Experiment gives CuGaSe2 (I-42d) a volume of 21.76 Å³/atom (293 K, diffraction). According to r²SCAN+rVV10, chalcopyrite CuGaSe2 has an average volume per atom of 21.6 Å3/atom. According to r2SCAN meta-GGA, Sr24Nb15VO64 (#160) has an average volume per atom of 15.6 Å3/atom.